Calculations on In4GaSb5 (space group Imm2) with PBEsol yield a volume of 33 Å^3/atom.
Calculations on Ti4Rh intermetallic (space group R-3m, no. 166) with MACE-MPA-0 (machine-learned potential) yield a volume of 16 Å^3/atom.
With r²SCAN+rVV10, we obtain for SrGe2Br6 (space group C2/m, no. 12) a volume of 32 Å^3/atom.
Calculations on NbIr (space group P4/mmm) (-1% uniaxial strain along [100]) with r2SCAN yield a volume of 16 Å^3/atom. Measurements on unstrained NbIr (P4/mmm) find a volume of 15.68 Å³/atom (diffraction).
Calculations on LiY2AuO2Te2 (space group P-4m2, no. 115) with PET-OMat-S (machine-learned potential) yield a volume of 20 Å^3/atom.
With r²SCAN+rVV10, we obtain for In4P2AsSb (space group I-42m, no. 121) a volume of 28 Å^3/atom.
Calculations on Cu2MnI4 (space group I-42m) with HISS yield a volume of 33 Å^3/atom.
With PBEsol, we obtain for HfTaW2C4 (hafnium tantalum tungsten carbide) (space group Cmmm, no. 65) a volume of 11 Å^3/atom.